Simulation summary

compound  symmetry  system  functional  result  lab value
CaV$_{3}$Sb$_{4}$  No. 69  W incorporated on the vanadium sublattice (W$_\text{V}$) (site 1 of 2), 1 in 12  r²SCAN  lattice constant a 5.606 Å; lattice constant b 9.766 Å; lattice constant c 24.16 Å; change in volume per atom 0.333 %  -
Sr$_{2}$Fe$_{2}$OSe$_{2}$F$_{2}$  No. 139  -  r²SCAN  lattice constant a 4.073 Å; lattice constant c 18.72 Å  -
ordered MoS$_{0.25}$Se$_{0.25}$Te$_{1.5}$  No. 1  -  r2SCAN+rVV10  lattice constant a 3.462 Å; lattice constant b 5.996 Å; lattice constant c 14.27 Å  -
Al$_{2}$PBi  No. 122  Si incorporated on the P sublattice (Si$_\text{P}$), 1 in 8  r²SCAN  lattice constant a 5.904 Å; lattice constant c 11.84 Å; mean distance from the doped site to its 4 nearest neighbours 2.457 Å; change in volume per atom 0.810 %  -
wolframite-type MgWO4  P2/c  -  r²SCAN  lattice constant a 4.680 Å; lattice constant b 5.683 Å; lattice constant c 4.937 Å  a = 4.686, b = 5.674, c = 4.927 Å (powder XRD, on the paper's own axes)
HfTi$_{4}$C$_{2}$N$_{3}$  No. 160  S incorporated on the C sublattice (S$_\text{C}$) (next to 6 Ti), 1 in 8  r²SCAN  lattice constant a 3.099 Å; lattice constant c 37.67 Å; mean distance from the doped site to its 6 nearest neighbours 2.342 Å; change in volume per atom 2.393 %  -
LaRh2Si2N  I4/mmm  O substituting for N, 1 in 5  r²SCAN  lattice constant a 4.037 Å; lattice constant c 11.69 Å; mean distance from the doped site to its 2 nearest neighbours 1.748 Å; change in volume per atom 0.167 %  -
SbFeO2F2  C2/c  As substituting for O, 1 in 12  r²SCAN  lattice constant a 12.30 Å; lattice constant b 5.111 Å; lattice constant c 5.551 Å; mean distance from the doped site to its 3 nearest neighbours 2.134 Å; change in volume per atom 5.869 %  -
ScAlGe  No. 129  -  r²SCAN  lattice constant a 3.874 Å; lattice constant c 7.166 Å  -
UAsSb  No. 129  Y incorporated on the U sublattice (Y$_\text{U}$), 1 in 8  PBEsol  lattice constant a 4.088 Å; lattice constant c 8.216 Å; mean distance from the doped site to its 9 nearest neighbours 3.070 Å; change in volume per atom 0.452 %  -
NbCo2Ga  Fm-3m  -  PBEsol  lattice constant a 5.883 Å; density 9.149 g/cm³; mean distance to the nearest neighbour 2.548 Å; shortest distance between two atoms 2.548 Å  a = 5.95 Å
La6Sn2NO  Fm-3m  P substituting for N, 1 in 4  r²SCAN  lattice constant a 10.28 Å; mean distance from the doped site to its 6 nearest neighbours 2.726 Å; change in volume per atom 3.414 %  -
NbSn$_{2}$S$_{6}$  -  2D slab  r²SCAN  lattice constant a 6.363 Å; height between the outermost atoms 2.852 Å  -
KRhO$_{2}$  No. 166  N incorporated on the O sublattice (N$_\text{O}$), 12.5% N  HSE06  lattice constant a 3.177 Å; lattice constant c 17.28 Å; mean distance from the doped site to its 3 nearest neighbours 1.975 Å; change in volume per atom 0.488 %  -
K7NbAs4  Pmn21  Rb substituting for K (3-fold site), 1 in 14  HSE06  lattice constant a 10.30 Å; lattice constant b 9.168 Å; lattice constant c 8.429 Å; mean distance from the doped site to its 3 nearest neighbours 3.446 Å; change in volume per atom 0.488 %  -
Ba$_{2}$CoAgN  No. 123  B incorporated on the N sublattice (B$_\text{N}$), 1 in 6  r²SCAN  lattice constant a 5.814 Å; lattice constant c 3.585 Å; mean distance from the doped site to its 2 nearest neighbours 1.921 Å; change in volume per atom 2.247 %  -
A15 V$_{3}$Pd  -  Ag incorporated on the vanadium sublattice (Ag$_\text{V}$), 1 in 24  r²SCAN  lattice constant a 4.793 Å; mean distance from the doped site to its 14 nearest neighbours 2.819 Å; change in volume per atom 0.731 %  -
Ca$_{3}$PtNi$_{8}$  No. 166  Ba incorporated on the Ca sublattice (Ba$_\text{Ca}$) (20-fold site), 1 in 9  r²SCAN  lattice constant a 5.010 Å; lattice constant c 24.64 Å; mean distance from the doped site to its 20 nearest neighbours 3.154 Å; change in volume per atom 1.612 %  -
cubic ZrV$_{2}$O$_{7}$  No. 205  As incorporated on the O sublattice (As$_\text{O}$) (next to 1 V), 1 in 28  HSE06  lattice constant a 8.934 Å; mean distance from the doped site to its nearest neighbour 2.293 Å; change in volume per atom 1.524 %  -
W$_{4}$CoCuAl$_{10}$  No. 123  Mo incorporated on the W sublattice (Mo$_\text{W}$) (next to 8 Al and 4 Co), 25% Mo  r²SCAN  lattice constant a 3.759 Å; lattice constant c 16.38 Å; mean distance from the doped site to its 12 nearest neighbours 2.697 Å; change in volume per atom 0.072 %  -
ordered Ta$_{1.5}$Nb$_{0.5}$O$_{5}$  No. 1  -  HSE06  lattice constant a 4.877 Å; lattice constant b 5.540 Å; lattice constant c 6.846 Å  -
monoclinic As$_{2}$Se$_{3}$  -  Hg incorporated on the As sublattice (Hg$_\text{As}$) (site 1 of 2), 1 in 16  r2SCAN+D3(BJ)  lattice constant a 4.325 Å; lattice constant b 9.896 Å; lattice constant c 12.96 Å; mean distance from the doped site to its 3 nearest neighbours 2.592 Å; change in volume per atom 0.050 %  -
InAl2NP2  Imm2  -  r²SCAN  lattice constant a 3.771 Å; lattice constant b 11.07 Å; lattice constant c 5.258 Å  -
Tl3Cu3Ta2S8  P1  Zn substituting for Cu (site 2 of 2), 1 in 6  r²SCAN  lattice constant a 5.609 Å; lattice constant b 7.334 Å; lattice constant c 10.24 Å; mean distance from the doped site to its 4 nearest neighbours 2.352 Å; change in volume per atom 0.112 %  -